Crystal & Symmetry & Case & Method & Result & experimental value \\
\hline
BaMgAl & I4/mmm & [110] axis strained uniaxially by +1% & r2SCAN & cell parameter a 4.892 Å; cell parameter along the c axis 16.15 Å; volumetric mass density 3.242 g/cc; ⟨d$_{NN}$⟩ 3.150 Å; minimum first-shell distance around Ba 3.665 Å; d$_{max}$ from Ba to its first coordination shell 4.260 Å & - \\
KLaTi$_2$O$_6$ & C2/m & - & r2SCAN & cell parameter a 11.40 Å; unit cell dimension b 5.412 Å; cell parameter along the c axis 5.903 Å; volumetric mass density 3.631 g/cc; ⟨d$_{NN}$⟩ 1.982 Å; interaxial angle β in the conventional cell 111.8 deg & - \\
Li$_2$BaTiO$_4$ & I-42m & [001] axis strained uniaxially by -0.75% & r2SCAN & cell parameter a 5.449 Å; cell parameter along the c axis 7.131 Å; volumetric mass density 4.126 g/cc; ⟨d$_{NN}$⟩ 1.995 Å; minimum first-shell distance around O 1.826 Å; d$_{max}$ from O to its first coordination shell 1.826 Å & - \\
NbNi3 & Fmmm & - & r2SCAN & cell parameter a 5.098 Å; unit cell dimension b 5.100 Å; cell parameter along the c axis 7.417 Å; volumetric mass density 9.267 g/cc; ⟨d$_{NN}$⟩ 2.549 Å; mean Nb–neighbor distance (12 nearest neighbors) 2.574 Å & - \\
Nb$_2$C & P-3m1 & - & r2SCAN & cell parameter a 3.134 Å; cell parameter along the c axis 4.980 Å; volumetric mass density 7.755 g/cc; ⟨d$_{NN}$⟩ 2.198 Å; mean Nb–neighbor distance (3 nearest neighbors) 2.198 Å & a = 3.122, c = 4.964 Å (Mo2C type), density 7.85 g/cm³ (Mo2C type, x-ray) \\
Al$_2$B$_3$N$_5$ & I-4m2 & under an applied pressure of 2 GPa & r2SCAN & cell parameter a 2.736 Å; cell parameter along the c axis 20.04 Å; volumetric mass density 3.462 g/cc; ⟨d$_{NN}$⟩ 1.678 Å; minimum first-shell distance around N 1.619 Å; d$_{max}$ from N to its first coordination shell 1.814 Å & - \\
HfZrS$_4$ & C2/m & [010] axis strained uniaxially by -3% & r²SCAN+D3(BJ) & cell parameter a 12.19 Å; unit cell dimension b 3.539 Å; cell parameter along the c axis 6.354 Å; volumetric mass density 4.889 g/cc; ⟨d$_{NN}$⟩ 2.531 Å; minimum first-shell distance around S 2.520 Å & - \\
tetragonal YNbO4 & I41/a & - & HSE06 & cell parameter a 5.185 Å; cell parameter along the c axis 10.97 Å; volumetric mass density 5.536 g/cc; ⟨d$_{NN}$⟩ 1.940 Å; mean Nb–neighbor distance (4 nearest neighbors) 1.861 Å & a = 5.16, c = 10.89 Å (fergusonite-(Y), scheelite type), density 5.7 g/cm³ (fergusonite, tetragonal, natural mineral) \\
ScPtPd$_2$ & P4/mmm & under an applied pressure of 10 GPa & r2SCAN & cell parameter a 3.920 Å; cell parameter along the c axis 3.889 Å; volumetric mass density 12.58 g/cc; ⟨d$_{NN}$⟩ 2.761 Å & - \\
AgNi2Ga & P4/mmm & - & r2SCAN & cell parameter a 3.844 Å; cell parameter along the c axis 3.466 Å; volumetric mass density 9.564 g/cc; ⟨d$_{NN}$⟩ 2.588 Å; mean Ag–neighbor distance (12 nearest neighbors) 2.631 Å & - \\
Nb2GaAl3 & R-3m & at 3 GPa & r2SCAN & cell parameter a 5.093 Å; cell parameter along the c axis 12.26 Å; volumetric mass density 6.087 g/cc; ⟨d$_{NN}$⟩ 2.665 Å; minimum first-shell distance around Al 2.517 Å; d$_{max}$ from Al to its first coordination shell 2.547 Å & - \\
Sn2SSeTe2 & P3m1 & -2% biaxial strain in the (0001) plane & r²SCAN+D3(BJ) & cell parameter a 3.861 Å; cell parameter along the c axis 12.80 Å; volumetric mass density 6.065 g/cc; ⟨d$_{NN}$⟩ 2.754 Å; minimum first-shell distance around S 2.645 Å; d$_{max}$ from S to its first coordination shell 2.645 Å & - \\
InAlPSb & Pmm2 & under an applied pressure of 0.5 GPa & r2SCAN & cell parameter a 4.201 Å; unit cell dimension b 4.274 Å; cell parameter along the c axis 6.024 Å; volumetric mass density 4.522 g/cc; ⟨d$_{NN}$⟩ 2.523 Å; minimum first-shell distance around Al 2.436 Å & - \\
In$_2$GaAsSb$_2$ & P-4m2 & - & r2SCAN & cell parameter a 4.432 Å; cell parameter along the c axis 18.83 Å; volumetric mass density 5.548 g/cc; ⟨d$_{NN}$⟩ 2.683 Å; minimum first-shell distance around Ga 2.671 Å; d$_{max}$ from Ga to its first coordination shell 2.679 Å & - \\
ScAgSe2 & R3m & -1.5% uniaxial strain along [0001] & r2SCAN & cell parameter a 3.947 Å; cell parameter along the c axis 21.08 Å; volumetric mass density 5.445 g/cc; ⟨d$_{NN}$⟩ 2.618 Å; minimum first-shell distance around Sc 2.671 Å; d$_{max}$ from Sc to its first coordination shell 3.104 Å & unstrained ScAgSe2 (orthorhombic, AgErSe2 type, P212121): density 5.33 g/cm³ (X-ray density) \\
Sr$_2$CaPbTe$_4$ & P2/m & - & r2SCAN & cell parameter a 8.066 Å; unit cell dimension b 4.659 Å; cell parameter along the c axis 8.087 Å; volumetric mass density 5.405 g/cc; ⟨d$_{NN}$⟩ 3.267 Å; interaxial angle β in the conventional cell 109.4 deg & - \\
Ga2O3 & Ia-3 & at 3 GPa & r2SCAN & cell parameter a 9.222 Å; volumetric mass density 6.350 g/cc; ⟨d$_{NN}$⟩ 1.929 Å; minimum first-shell distance around O 1.924 Å; d$_{max}$ from O to its first coordination shell 2.032 Å; volume change -1.353 % & Ga2O3 (Ia-3): a = 9.255 Å (film, X-ray diffraction); Ga2O3 (hexagonal) at ambient pressure: density 6440 kg/m³ \\
Hf$_2$CrN$_3$ & Immm & -0.75% isotropic strain within the (001) plane & r2SCAN & cell parameter a 3.102 Å; unit cell dimension b 4.446 Å; cell parameter along the c axis 9.413 Å; volumetric mass density 11.54 g/cc; ⟨d$_{NN}$⟩ 2.168 Å; minimum first-shell distance around Cr 2.171 Å & - \\
La$_2$Y$_2$PSbBi$_2$ & P2/m & +1.2% isotropic strain within the (100) plane & r2SCAN & cell parameter a 7.699 Å; unit cell dimension b 4.491 Å; cell parameter along the c axis 7.877 Å; volumetric mass density 6.667 g/cc; ⟨d$_{NN}$⟩ 3.118 Å; minimum first-shell distance around La 3.056 Å & - \\
Nb$_3$W$_2$ & Fmmm & - & r2SCAN & cell parameter a 4.585 Å; unit cell dimension b 4.574 Å; cell parameter along the c axis 16.25 Å; volumetric mass density 12.59 g/cc; ⟨d$_{NN}$⟩ 2.782 Å; mean W–neighbor distance (8 nearest neighbors) 2.793 Å & - \\
CrB-type YGe & - & +0.8% isotropic strain within the (001) plane & r2SCAN & cell parameter a 4.314 Å; unit cell dimension b 10.82 Å; cell parameter along the c axis 3.939 Å; volumetric mass density 5.835 g/cc; ⟨d$_{NN}$⟩ 2.833 Å; minimum first-shell distance around Ge 2.686 Å & YGe (Cmcm): a = 4.262, b = 10.694, c = 3.941 Å (powder, diffraction, on the paper's own axes) \\
monoclinic As$_2$Te$_3$ & - & -1% isotropic strain within the (001) plane & HSE06+D3 & cell parameter a 14.32 Å; unit cell dimension b 3.952 Å; cell parameter along the c axis 9.987 Å; volumetric mass density 6.285 g/cc; ⟨d$_{NN}$⟩ 2.679 Å; minimum first-shell distance around Te 2.627 Å & As2Te3 (C2/m): a = 14.4 Å (300 K, on the paper's own axes); unstrained As2Te3 (C2/m): density 6 g/cm³ (300 K) \\
ZrNi$_6$Al & P4/mmm & under an applied pressure of 8 GPa & r2SCAN & cell parameter a 3.617 Å; cell parameter along the c axis 6.984 Å; volumetric mass density 8.547 g/cc; ⟨d$_{NN}$⟩ 2.469 Å; minimum first-shell distance around Al 2.439 Å; d$_{max}$ from Al to its first coordination shell 2.558 Å & - \\
Sr$_2$Hf$_3$S$_8$ & C2/m & under an applied pressure of 4 GPa & r2SCAN & cell parameter a 13.95 Å; unit cell dimension b 7.385 Å; cell parameter along the c axis 6.385 Å; volumetric mass density 5.143 g/cc; ⟨d$_{NN}$⟩ 2.546 Å; minimum first-shell distance around S 2.461 Å & - \\
ZrAuZn4 & P6/mmm & - & r2SCAN & cell parameter a 4.294 Å; cell parameter along the c axis 6.001 Å; volumetric mass density 9.526 g/cc; ⟨d$_{NN}$⟩ 2.619 Å & - \\
CdZn$_2$Se$_3$ & Imm2 & under an applied pressure of 2 GPa & r2SCAN & cell parameter a 4.049 Å; unit cell dimension b 12.21 Å; cell parameter along the c axis 5.787 Å; volumetric mass density 5.572 g/cc; ⟨d$_{NN}$⟩ 2.459 Å; minimum first-shell distance around Se 2.426 Å & - \\
ScAg$_3$As$_2$O$_8$ & C2/m & under an applied pressure of 6 GPa & HSE06 & cell parameter a 8.959 Å; unit cell dimension b 5.647 Å; cell parameter along the c axis 7.096 Å; volumetric mass density 5.992 g/cc; ⟨d$_{NN}$⟩ 1.819 Å; minimum first-shell distance around Sc 2.082 Å & - \\
Zr2AgAl & Cmmm & - & r2SCAN & cell parameter a 4.327 Å; unit cell dimension b 4.330 Å; cell parameter along the c axis 8.267 Å; volumetric mass density 6.805 g/cc; ⟨d$_{NN}$⟩ 2.976 Å; mean Al–neighbor distance (12 nearest neighbors) 2.993 Å & - \\
SnBr2 & C2/m & - & r²SCAN+rVV10 & cell parameter a 13.16 Å; unit cell dimension b 4.261 Å; cell parameter along the c axis 10.02 Å; volumetric mass density 4.941 g/cc; ⟨d$_{NN}$⟩ 2.886 Å; interaxial angle β in the conventional cell 91.86 deg & SnBr2 (Pnma): density 4.923 g/cm³ \\
Pb$_3$S$_2$Se & I4/mmm & - & HSE06 & cell parameter a 4.271 Å; cell parameter along the c axis 18.10 Å; volumetric mass density 7.689 g/cc; ⟨d$_{NN}$⟩ 2.975 Å; minimum first-shell distance around Se 3.020 Å; d$_{max}$ from Se to its first coordination shell 3.076 Å & - \\
ZrTi$_2$SnS$_8$ & P2/m & -0.75% isotropic strain within the (001) plane & r²SCAN+D3(BJ) & cell parameter a 6.100 Å; unit cell dimension b 3.519 Å; cell parameter along the c axis 11.67 Å; volumetric mass density 3.725 g/cc; ⟨d$_{NN}$⟩ 2.484 Å; minimum first-shell distance around Zr 2.529 Å & - \\
GeSi2 & I-4m2 & +1.2% uniaxial strain along [001] & r2SCAN & cell parameter a 3.886 Å; cell parameter along the c axis 16.69 Å; volumetric mass density 3.394 g/cc; ⟨d$_{NN}$⟩ 2.383 Å; minimum first-shell distance around Ge 2.398 Å; d$_{max}$ from Ge to its first coordination shell 2.402 Å & - \\